Computed values

1. C₃Sn₂Zr [Imm2, no. 44]: DFT (LDA) (remark: doubtful: it includes the strain energy of another functional's geometry) energy of formation 0.52 eV/atom
2. GaTi₂ [P6₃/mmc, no. 194]: DFT-HSE06 (remark: doubtful: it includes the strain energy of another functional's geometry) energy of formation -0.44 eV/atom; vs observed: formation enthalpy -117 kJ/mol (powder, 298 K, direct synthesis calorimetry)
3. Pb2NH [P-3m1]: PET-MAD-S 1.6 (machine-learned potential) energy of formation 0.54 eV/atom
4. Na2AuF [R-3m]: DFT-HSE06 energy of formation -1.40 eV/atom
5. Bi₂Li₉Sb [Immm, no. 71]: DFT-PBEsol energy of formation -0.60 eV/atom
6. Al₂GaSb₃ [P31m, no. 157]: DFT-r2SCAN energy of formation -0.25 eV/atom
7. FIK [I4/mmm, no. 139]: PET-MAD-S 1.6 (machine-learned potential) energy of formation -2.01 eV/atom
8. Pt₂RbSe₃ [R3̄m, no. 166]: DFT (LDA) energy of formation -0.63 eV/atom
9. Mo2RuAl9 [P312]: r2SCAN+SOC energy of formation -0.28 eV/atom
10. C₄Ge₃Pb [P6̄m2, no. 187]: rSCAN (remark: doubtful: it includes the strain energy of another functional's geometry) energy of formation 1.29 eV/atom
11. Cs₂F₆RbSb [R3, no. 146]: DFT-r2SCAN energy of formation -2.80 eV/atom
12. SrMg2Zn2 [C2/m]: DFT-PBEsol energy of formation -0.12 eV/atom
13. cubic calcium indium sulfide: SOGGA (remark: doubtful: it includes the strain energy of another functional's geometry) energy of formation -0.95 eV/atom
14. Hf₃S₈Sn [P2, no. 3]: PET-OMAD-S (machine-learned potential) energy of formation -1.19 eV/atom
15. HfPtSe₆Zr [P3m1, no. 156]: DFT (LDA) energy of formation -1.03 eV/atom
16. MgMn₅SSe₅ [Cm, no. 8]: DFT-r2SCAN (remark: not the ground state) energy of formation -1.00 eV/atom